Calculated properties

Compound; Space group; Case; Method; Remark; Result; lab value
HfZr2CN2; P3m1; -3% biaxial strain in the (11-20) plane, other dimensions held; PBE+rVV10L; -; density of states within about 0.2 eV of the Fermi level 0.276 states/eV per atom; -
Cs2CuBiF6; P4/mmm; -; PBE+D3; doubtful: the gap is so narrow that the bands may be crossed or inverted; calculated smallest direct gap 0.118 eV; -
BaSnNb2O6; P4/mmm; on the lattice of PbSnNb2O6; PW91; -; density of states within about 0.2 eV of the Fermi level 0.302 states/eV per atom; -
strontium aluminum tantalate (Sr2AlTaO6); P4/mmm; -0.5% uniaxial strain along [100]; GLLB-SC; -; calculated band gap 3.0 eV; -
cesium sodium lanthanum chloride (Cs2NaLaCl6); P4/mmm; at 8 GPa; DFT-r2SCAN; -; change in volume -19.58 %; -
TaWO5; Amm2; -; PET-OMat-S (machine-learned potential); without LO-TO splitting; highest zone-center phonon frequency 853 cm⁻¹; -
ScAlN2; R-3m; -1% biaxial strain in the (0001) plane; DFT-PBE; -; mean electron effective mass 0.33 electron masses; -
SrLaFeO4; Cmcm; -; PW91; -; calculated band gap 0.0 eV; -
HgSiN2; P3m1; at 10 GPa; DFT-PBE; -; volume 12 Å³ per atom; -
MgZnSiO4; I212121; +3% shear strain between [010] and [100]; PBEsol+D3; doubtful; hole mass (harmonic mean over directions) 3.175 m_e; -
PbAl2HfO6; Imm2; -1% biaxial strain in the (010) plane; MACE-MPA-0 (machine-learned potential); -; "energy relative to the unstrained cell 2.027 meV/atom; mean in-plane stress, positive in tension -2.981 GPa"; -
ε-indium monoselenide; P-6m2; -1% biaxial strain in the (0001) plane; PBE+D3(BJ); without LO-TO splitting; highest zone-center phonon frequency 229 cm⁻¹; unstrained InSe (P-6m2): highest zone-centre phonon 226 cm⁻¹ (Raman scattering)